Simulation summary

Within HSE, cubic Ta3InB (No. 221) is found to have a DOS near EF (about ±0.2 eV) of 0.883 states/eV per atom, an elastic tensor component C11 of 97.85 GPa, an elastic tensor component C12 of 238.8 GPa and an elastic tensor component C44 of -39.59 GPa.
tetragonal LaPtAl3 (No. 107) was studied in HSE, where its DOS near EF (about ±0.2 eV) equals 0.388 states/eV per atom, its arithmetic mean of the Voigt and Reuss shear moduli equals 49.82 GPa, its Hill Young's modulus EH equals 127.7 GPa, its elastic tensor component C11 equals 160.6 GPa, its elastic tensor component C12 equals 47.96 GPa and its elastic tensor component C13 equals 75.12 GPa.
Within AM05, rhombohedral In4AlPSb4 (No. 160) is found to have a DOS near EF (about ±0.2 eV) of 0.046 states/eV per atom.
monoclinic Cd2Pb2AsP2Sb (No. 5) was studied in r²SCAN, where its DOS near EF (about ±0.2 eV) equals 0.032 states/eV per atom.
tetragonal Ca2PtPd (No. 123) was studied in WC+SOC, where its DOS near EF (about ±0.2 eV) equals 0.292 states/eV per atom and its mean Fermi velocity ⟨vF⟩ equals 6.135 10⁵ m/s.
tetragonal RePt8 (No. 139) was studied in r²SCAN, where its DOS near EF (about ±0.2 eV) equals 1.204 states/eV per atom.
Within HSE, LaAg3Al2 (P6/mmm) is found to have a DOS near EF (about ±0.2 eV) of 0.473 states/eV per atom.
Within rVV10, ZrTe2 (R-3m) is found to have a DOS near EF (about ±0.2 eV) of 0.303 states/eV per atom and a mean Fermi velocity ⟨vF⟩ of 4.524 10⁵ m/s.
FeB (Cmcm) (+2.4% biaxial strain in the (001) plane) was studied in r2SCAN+rVV10, where its DOS near EF (about ±0.2 eV) equals 0.480 states/eV per atom, its mean Fermi velocity ⟨vF⟩ equals 3.671 10⁵ m/s, its DOS spin polarization near EF equals -48.59 %, its largest single-site spin moment (m_max) equals 2.119 μB, its E_strained − E_unstrained equals 14.58 meV per atom and its ⟨σ∥⟩ (tension positive) equals 11.53 GPa. When unstrained FeB (Pnma) is measured, the ordered moment is 1.1 μB (for Fe, 4 K, magnetisation).
tetragonal RuCu7 (No. 123) was studied in r²SCAN, where its DOS near EF (about ±0.2 eV) equals 0.759 states/eV per atom.
Within r²SCAN, tetragonal TiCuAl2 (No. 123) is found to have a DOS near EF (about ±0.2 eV) of 0.436 states/eV per atom, a mean Fermi velocity ⟨vF⟩ of 4.892 10⁵ m/s, an arithmetic mean of the Voigt and Reuss shear moduli of 83.43 GPa, a Hill Young's modulus EH of 205.2 GPa, an elastic tensor component C11 of 216.6 GPa and an elastic tensor component C12 of 78.64 GPa.
tetragonal Ag5Cu3 (No. 123) (under uniaxial strain of +0.75% in the [110] direction) was studied in HSE, where its DOS near EF (about ±0.2 eV) equals 0.226 states/eV per atom, its E_strained − E_unstrained equals 0.288 meV per atom and its applied uniaxial stress (σ > 0 for tension) equals 0.642 GPa.
cubic Fr2CsAuF6 (No. 225) was studied in GGA-PBEsol, where its DOS near EF (about ±0.2 eV) equals 0.918 states/eV per atom.
Within HSE, A15 Nb3Sn (Pm-3n) (+1% uniaxial strain along [111]) is found to have a DOS near EF (about ±0.2 eV) of 1.107 states/eV per atom, an E_strained − E_unstrained of -3.074 meV per atom and an applied uniaxial stress (σ > 0 for tension) of -0.887 GPa.
Within HSE, tetragonal TiFe3Al2 (No. 123) is found to have a DOS near EF (about ±0.2 eV) of 0.160 states/eV per atom, a DOS spin polarization near EF of -13.00 % and a largest single-site spin moment (m_max) of 2.603 μB.
tetragonal CoNiCd2 (No. 123) was studied in PBEsol+SOC, where its DOS near EF (about ±0.2 eV) equals 1.198 states/eV per atom, its largest single-site spin moment (m_max) equals 1.323 μB and its magnitude of the largest atomic orbital magnetic moment equals 0.128 μB.
Within HSE, NbInSn (Cmcm) is found to have a DOS near EF (about ±0.2 eV) of 0.242 states/eV per atom.
Within HSE, tetragonal Y3ZrSn2 (No. 115) (using the Sc3ZrSn2 cell parameters) is found to have a DOS near EF (about ±0.2 eV) of 0.648 states/eV per atom.
Within HSE, rhombohedral Lu2InSe (No. 166) (using the Sc2InSe cell parameters) is found to have a DOS near EF (about ±0.2 eV) of 0.336 states/eV per atom and a mean Fermi velocity ⟨vF⟩ of 6.629 10⁵ m/s.
hexagonal TeS (No. 186) was studied in GGA-PBEsol, where its DOS near EF (about ±0.2 eV) equals 0.404 states/eV per atom, its mean Fermi velocity ⟨vF⟩ equals 2.879 10⁵ m/s and its structural energy difference relative to the P1 form equals 406.5 meV per atom.
Within HSE, tetragonal TaPdZn2 (No. 123) is found to have a DOS near EF (about ±0.2 eV) of 0.278 states/eV per atom, a mean Fermi velocity ⟨vF⟩ of 7.177 10⁵ m/s, an arithmetic mean of the Voigt and Reuss shear moduli of 54.90 GPa, a Hill Young's modulus EH of 147.2 GPa, an elastic tensor component C11 of 249.3 GPa and an elastic tensor component C12 of 91.42 GPa.
Within WC, hexagonal CuInBi (No. 186) is found to have a DOS near EF (about ±0.2 eV) of 0.470 states/eV per atom.
Within rVV10, tetragonal ScHf4Cu (No. 123) is found to have a DOS near EF (about ±0.2 eV) of 1.234 states/eV per atom.
cubic Ti6PdIn (No. 200) was studied in WC (remark: doubtful: the average over energy may be far from the value at the Fermi level itself, and can even change the other way), where its DOS near EF (about ±0.2 eV) equals 1.311 states/eV per atom.
orthorhombic Ba2Au (No. 64) was studied in TPSS, where its DOS near EF (about ±0.2 eV) equals 0.889 states/eV per atom.
In4PSb3 (R3m) (-1.5% biaxial strain in the (0001) plane) was studied in r²SCAN, where its DOS near EF (about ±0.2 eV) equals 0.035 states/eV per atom, its E_strained − E_unstrained equals 4.649 meV per atom and its ⟨σ∥⟩ (tension positive) equals -1.550 GPa.
rhombohedral TaS2 (No. 166) was studied in optPBE-vdW, where its DOS near EF (about ±0.2 eV) equals 0.540 states/eV per atom and its mean Fermi velocity ⟨vF⟩ equals 4.901 10⁵ m/s.
hexagonal MgSn2 (No. 189) (using the MgIn2 cell parameters) was studied in HSE (remark: doubtful), where its DOS near EF (about ±0.2 eV) equals 0.511 states/eV per atom.
Within GGA-PBEsol, orthorhombic LaSc3 (No. 65) is found to have a DOS near EF (about ±0.2 eV) of 1.380 states/eV per atom, an arithmetic mean of the Voigt and Reuss shear moduli of 30.27 GPa, a Hill Young's modulus EH of 74.43 GPa, a polarization-averaged intraband plasma energy of 3.188 eV, a ρ × λ (directional average) of 13.39 10⁻¹⁶ Ω m² and a Poisson's ratio (Voigt–Reuss–Hill average) of 0.229.
rhombohedral La2Rh (No. 166) was studied in DFT-LDA, where its DOS near EF (about ±0.2 eV) equals 1.097 states/eV per atom and its mean Fermi velocity ⟨vF⟩ equals 3.292 10⁵ m/s.
tetragonal HfZrSi2As2 (No. 99) was studied in optB88-vdW (remark: doubtful), where its DOS near EF (about ±0.2 eV) equals 0.344 states/eV per atom.
Within GGA-PBEsol, tetragonal Mg5ZnSe (No. 123) is found to have a DOS near EF (about ±0.2 eV) of 0.401 states/eV per atom, an arithmetic mean of the Voigt and Reuss shear moduli of 8.04 GPa, a Hill Young's modulus EH of 22.62 GPa, an elastic tensor component C11 of 46.24 GPa, an elastic tensor component C12 of 37.69 GPa and an elastic tensor component C13 of 34.37 GPa.